r2SCAN+D3(BJ)-ATM gives hexagonal GaScMg(10$\bar{1}$0) surface [P$\bar{6}$2m, hexagonal] (6.0 Å thick film) a WF of 3.20 eV.

r2SCAN meta-GGA gives orthorhombic Ni$_2$MgAs [Cmcm, orthorhombic] an average DOS within approximately ±0.2 eV of the Fermi level of 0.459 states/eV per atom.

HSE03 predicts that the (101) surface of W2Mo [I4/mmm] (11.9 Å film) has an average DOS within approximately ±0.2 eV of the Fermi level of 0.619 states/eV per atom.

r2SCAN+SOC predicts that a neutral N interstitial defect (N$_\text{i}$) in monoclinic W$_6$Ta$_5$Hf [C2/m, monoclinic] (24 atoms per supercell, pure elements as reference) (remark: doubtful: it includes the strain energy of another functional's geometry) has a defect formation enthalpy ΔH$_f$ of -2.31 eV.

PET-OMat-S (machine-learned potential) gives monoclinic PtCoB$_2$ [C2/m, monoclinic] a formation energy of -0.07 eV atom⁻¹.

As measured, undoped ZnTe (F-43m) has a band gap of 2.26 eV. r2SCAN+D3(BJ) predicts that a neutral Zn-on-Te antisite defect (Zn$_\text{Te}$) in trigonal zinc telluride [P$\bar{3}$m1, trigonal] (36-atom supercell) has a calculated largest E$_g$ near the Fermi energy of 0.840 eV and a calculated energy of the lowest unoccupied state relative to the highest occupied state of 0.000 eV.

LDA+U gives a neutral B vacancy in calcite-type FeBO3 [R-3c] (40-atom cell) a net magnetic moment of the simulation cell (spin only) of 3 μ_B and a maximum local spin moment of 4.219 μ_B.

r2SCAN+rVV10 predicts that a neutral native Fe interstitial (Fe$_\text{i}$) in orthorhombic iron tetrachloride [Cmmm, orthorhombic] (30-atom supercell) (remark: doubtful: the moment doesn't fit the electron count, so bands are partly filled on this k-mesh) has a net magnetic moment of the simulation cell (spin only) of 4.862 μ_B and a maximum local spin moment of 3.978 μ_B.

DFT (PBEsol) gives cubic ZnMoZrHf [F$\bar{4}$3m, cubic] a formation energy of -0.12 eV atom⁻¹.

DFT (PBEsol) predicts that a neutral Sb-on-As antisite defect (Sb$_\text{As}$) (site 5 of 6) in monoclinic In$_8$PAs$_6$Sb [Cm, monoclinic] (32 atoms per supercell, pure elements as reference) (remark: doubtful: it relaxed to a cell whose proportions differ from the given one's by over 8%) has a defect formation enthalpy ΔH$_f$ of 0.38 eV.

DFT (PBEsol) gives a slab model of the (101) surface of PdRu$_2$Hf$_3$ (slab thickness ca. 12 Å, Miller indices {310} in the underlying cubic lattice, Os substitution at the outermost Ru positions) an average DOS within approximately ±0.2 eV of the Fermi level of 0.683 states/eV per atom.

PET-OMAD-S (machine-learned potential) gives a neutral Hf monovacancy (V$_\text{Hf}$) in orthorhombic IrHfGe [Pnma, orthorhombic] (24 atoms per supercell, pure elements as reference) a defect formation enthalpy ΔH$_f$ of 3.01 eV.

HSE12s predicts that rhombohedral YbCsS$_2$(11$\bar{2}$0) surface [R$\bar{3}$m, rhombohedral] (7.9 Å thick film) (remark: 4f levels left out) has a calculated bandgap energy of 3.38 eV.

PBEsol+DMFT gives tetragonal GaFe$_5$P [P4/mmm, tetragonal] a largest screened d-shell local moment in the paramagnetic phase of 2.042 μ_B and a largest unscreened (instantaneous) d-shell local moment of 2.434 μ_B.

HSE06 hybrid DFT predicts that a neutral P monovacancy (V$_\text{P}$) (site 1 of 2) in rhombohedral zirconium monophosphide [R3m, rhombohedral] (28-atom supercell) has an average DOS within approximately ±0.4 eV of the Fermi level of 0.306 states/eV per atom.

N12 gives a neutral Sr monovacancy (V$_\text{Sr}$) in cubic SrBaSi [F$\bar{4}$3m, cubic] (24 atoms per supercell, pure elements as reference) (remark: doubtful: it includes the strain energy of another functional's geometry) a defect formation enthalpy ΔH$_f$ of 1.73 eV.

MGGAC predicts that a substitutional Ba impurity at the Sr site (Ba$_\text{Sr}$) in rhombohedral CrScSr$_3$O$_6$ [R$\bar{3}$c, rhombohedral] (doped with 16.7% barium) (remark: not the ground state) has a calculated largest E$_g$ near the Fermi energy of 2.710 eV and a calculated energy of the lowest unoccupied state relative to the highest occupied state of 2.710 eV.

r2SCAN meta-GGA gives a substitutional Se impurity at the Te site (Se$_\text{Te}$) (3-fold site) in rhombohedral Sb$_4$Te$_3$ [R$\bar{3}$m, rhombohedral] (on 1 of 12 sublattice sites) an a-axis lattice constant of 4.298 Å, a mean distance between the dopant and its 3 nearest neighbours of 2.822 Å and a relative change in mean atomic volume of -0.774 %.

MS-PBEl gives cubic HfFeF$_6$ [Fm$\bar{3}$m, cubic] an average DOS within approximately ±0.4 eV of the Fermi level of 0.514 states/eV per atom, a spin polarization ratio near the Fermi energy of -100 % and a maximum local spin moment of 3.750 μ_B.

DFT (PBEsol) predicts that a substitutional Co impurity at the Ir site (Co$_\text{Ir}$) in tetragonal Ir$_2$RuNb [P4/mmm, tetragonal] (on 1 of 16 sublattice sites) has an average DOS within approximately ±0.4 eV of the Fermi level of 0.709 states/eV per atom.

HISS predicts that KAcCl4 [P4/mmm] has a calculated largest E$_g$ near the Fermi energy of 6.444 eV, a calculated energy of the lowest unoccupied state relative to the highest occupied state of 6.444 eV, an isotropic shear modulus μ (Hill approximation) of 13.69 GPa, a Hill Young's modulus E$_H$ of 35.29 GPa, a c$_{11}$ of 59.08 GPa and a c$_{12}$ of 27.91 GPa.

r2SCAN+SOC predicts that chalcopyrite BeGeN$_2$(110) surface (5.9 Å thick film) has an IP of 6.22 eV.

HSE06 hybrid DFT predicts that tetragonal Al$_4$CoSc$_2$Ge$_2$ [I4/mmm, tetragonal] (remark: doubtful: it includes the strain energy of another functional's geometry) has a formation energy of -0.61 eV atom⁻¹.

HSE06 hybrid DFT gives the (11-20) surface of Ni3AuInBi [P3m1] (4.4 Å film) (remark: doubtful: it includes the strain energy of another functional's geometry) a surface formation energy of 0.90 J m⁻².

HSE12s gives a neutral Nb monovacancy (V$_\text{Nb}$) in cubic ZnNb$_3$ [Pm$\bar{3}$n, cubic] (32-atom supercell) an average DOS within approximately ±0.4 eV of the Fermi level of 0.925 states/eV per atom.

r2SCAN meta-GGA predicts that monoclinic Ir$_4$Ta$_2$ScYSbP$_3$ [Pm, monoclinic] has a formation energy of -0.86 eV atom⁻¹.

DFT (PBEsol) predicts that a neutral Ta monovacancy (V$_\text{Ta}$) in tetragonal Al$_2$ZnTa [P4/mmm, tetragonal] (32 atoms per supercell, pure elements as reference) has a defect formation enthalpy ΔH$_f$ of -0.17 eV.

r2SCAN meta-GGA gives a substitutional Sn impurity at the Ge site (Sn$_\text{Ge}$) in monoclinic Al$_4$La$_3$Ge$_2$ [C2/m, monoclinic] (on 1 of 6 sublattice sites) an a-axis lattice constant of 11.73 Å, a b-axis length of 4.362 Å, a cell length c of 8.800 Å, a mean distance between the dopant and its 3 nearest neighbours of 2.631 Å and a relative change in mean atomic volume of 1.556 %.

HSE06 hybrid DFT gives orthorhombic WUC$_2$(001) surface [Pnma, orthorhombic] (5.5 Å thick film) an average DOS within approximately ±0.2 eV of the Fermi level of 0.355 states/eV per atom.

HSE06 hybrid DFT gives a neutral C monovacancy (V$_\text{C}$) (site 2 of 2) in trigonal NbTi$_5$C$_2$N$_4$ [P3m1, trigonal] (48-atom supercell) (remark: doubtful: the cells may differ in a second way, such as a distortion that only some of them made, so their differences needn't come from the stated change) an average DOS within approximately ±0.4 eV of the Fermi level of 0.280 states/eV per atom.

HSE06 hybrid DFT predicts that the (010) surface of Fe4ZnGa [C2/m] (6.0 Å film) has a calculated bandgap energy of 0.00 eV.

r2SCAN meta-GGA gives N substituting for B in Ta5GaB2 [Fmmm] (1 in 8) an average DOS within approximately ±0.4 eV of the Fermi level of 0.389 states/eV per atom.